1. Ag5BrI4 (I4/mmm, #139): r²SCAN (remark: doubtful: two programs disagree under PBEsol) birefringence (n_e − n_o) 0.003
2. Cs2YbCl4 (cesium ytterbium chloride) (I4/mmm, #139), external pressure of 3 GPa: PBEsol lowest optical phonon frequency at Γ (imaginary shown as negative) 45.62 cm⁻¹
3. LiNSSr2 (P4/mmm, #123): PBEsol lowest optical phonon frequency at Γ (imaginary shown as negative) 21.98 cm⁻¹, energy at which optical absorption first reaches 10 per micrometre 2.135 eV, reflectance (589 nm) 24.27 %, 589 nm refractive index 2.862, imaginary part of the refractive index at 589 nm 0.448, 193 nm refractive index 1.732
4. intermetallic MgIr2Sn2 (P-3m1, #164), -1.5% (11-20) biaxial strain: LDA (VWN) theoretical bandgap 0.00 eV
5. BeCd4S5 (beryllium cadmium sulfide) (I-4, #82): MACE-MPA-0 (machine-learned potential) G_H 20.98 GPa, Young's modulus E in the Hill approximation 55.83 GPa, elastic stiffness constant C11 77.14 GPa, elastic stiffness constant C12 39.33 GPa, elastic stiffness constant C13 46.69 GPa, elastic stiffness constant C33 74.11 GPa
6. GeMgO3 (C2/m, #12): PBEsol theoretical bandgap 2.81 eV [experiment: GeMgO3 (Pbca): optical gap 5.68 eV (polycrystal, 295 K, diffuse reflectance)]
7. RbPtH2 (rubidium platinum hydride) (Cmcm, #63): r²SCAN volume per atom 20.2 Å³ per atom
8. intermetallic DyTi2Co2 (I4/mmm, #139), uniaxially strained by +1.5% along [100], zero transverse strain: r²SCAN net spin moment 1.02 μB/atom
9. HfVI6 (hafnium vanadium iodide) (C2/m, #12), +0.75% (0001) biaxial strain: LDA maximum local spin moment 2.686 Bohr magnetons
10. La2Ag3Si (lanthanum silver silicide) (Pmm2, #25), constrained to the La2Pt3Si lattice: PBEsol mean nearest-neighbor separation 2.698 angstrom, mean first-shell distance at the Ag site 2.523 angstrom
11. intermetallic Nb2Mo3Al (R-3m, #166): PBEsol lowest optical phonon frequency at Γ (imaginary shown as negative) 139.7 cm⁻¹, e-ph resistivity at 300 K (I ∥ ab) 16.60 μΩ cm, phonon-induced electrical resistivity in the c direction at 300 K 18.56 μΩ cm, dimensionless electron–phonon coupling λ_el-ph 0.272, electron mean free path (EMFP) at 300 K 8.391 nm
12. intermetallic NiCu2 (P-3m1, #164), uniaxial strain ∥ [11-20]: +2.25%: WC N(E) within ~0.2 eV of E_F 0.603 states/eV per atom, mean carrier speed at the Fermi energy 4.695 10⁵ m/s
13. HgSeTe3Zn3 (Pmm2, #25): r²SCAN volume per atom 28.5 Å³ per atom
14. CsSnCO3F (P-6m2): r²SCAN hole eff. mass (directional harmonic avg.) 0.602 mₑ
15. O6SbTeTl (P312, #149), +2% biaxial strain in (0001), no Poisson relaxation: MACE-MPA-0 (machine-learned potential) energy relative to the unstrained structure 9.792 meV atom⁻¹, average of the two in-plane principal stresses (tension taken as positive) 4.365 GPa
16. intermetallic MgLaCoAl2 (P4/mmm, #123): LDA theoretical bandgap 0.00 eV
17. BHg2LiSe4 (I-4, #82): r²SCAN volume per atom 23.1 Å³ per atom
18. Hf2ZnN (hafnium zinc nitride) (P6_3/mmc, #194), external pressure of 6 GPa: HSE06 lowest optical phonon frequency at Γ (imaginary shown as negative) 50.37 cm⁻¹
19. SBr (Aea2), at 2 GPa: HSE06+D3 lowest optical phonon frequency at Γ (imaginary shown as negative) 31.13 cm⁻¹
20. CdGaSbS (R3m): PBEsol (remark: doubtful: the gap is so narrow that the bands may be crossed or inverted) theoretical bandgap 0.06 eV
21. orthorhombic LaO3Y (Pnma, #62), -1.2% (001) biaxial strain: PBEsol (remark: without LO-TO splitting) highest-frequency Γ mode without LO–TO splitting 613 cm⁻¹
22. AgSc4AlSe8 (silver scandium aluminum selenide) (P-42m, #111): r2SCAN+SOC hole eff. mass (directional harmonic avg.) 1.219 mₑ
23. intermetallic Ba2AgMg (Amm2, #38): PBEsol (remark: without LO-TO splitting) highest-frequency Γ mode without LO–TO splitting 189 cm⁻¹
24. Hf2Ge (hafnium germanide) (I4/mcm, #140), -1% (001) biaxial strain: PBEsol theoretical bandgap 0.00 eV [experiment: unstrained Hf2Ge (I4/mcm): band gap 0 eV (metallic, no gap)]
25. intermetallic TaNb6Pd (I4/mmm, #139): PBEsol N(E) within ~0.2 eV of E_F 0.815 states/eV per atom, G_H 60.30 GPa, Young's modulus E in the Hill approximation 163.9 GPa, elastic stiffness constant C11 276.3 GPa, elastic stiffness constant C12 155.3 GPa, elastic stiffness constant C13 149.2 GPa
26. Nb3Rh (Pm-3n): PET-OMAD-S (machine-learned potential) Poisson's ratio (Hill) 0.324, polycrystalline longitudinal sound velocity 5.431 km s⁻¹, transverse wave speed c_T in a polycrystalline solid 2.772 km s⁻¹, elastic-constant Debye temperature T_D 361.9 K
27. Mg2STe (P3m1, #156): PBEsol on HSE06 bands with spin–orbit coupling (remark: doubtful) hole mobility μ_h along [001] at 300 K 1.340 cm²/Vs, hole drift mobility perpendicular to the plane of strain (T = 300 K) 1.340 cm²/Vs
28. ZrNbAlC (zirconium niobium aluminum carbide) (P6_3mc, #186): HSEsol+SOC N(E) within ~0.2 eV of E_F 0.250 states/eV per atom
29. L12 Rh3V, uniaxial strain ∥ [001]: -1.2%: r²SCAN density ρ 11.16 g/cm3, mean nearest-neighbor separation 2.658 angstrom, distance from vanadium to the closest atom in its first coordination shell 2.658 angstrom, maximum first-shell bond length around vanadium 2.679 angstrom, average transverse strain 0.380 %
30. BaCuGe2 (R-3m): PBEsol (remark: without LO-TO splitting) highest-frequency Γ mode without LO–TO splitting 200 cm⁻¹
31. BaPd2Sn2 (C2/m), +2.4% uniaxial strain along [100]: HSE06 N(E) within ~0.2 eV of E_F 0.462 states/eV per atom, energy relative to the unstrained structure 2.499 meV atom⁻¹, σ_uniaxial (tensile > 0) 1.112 GPa
32. Se3TeTiZr (P3m1, #156): HSE12 theoretical bandgap 0.00 eV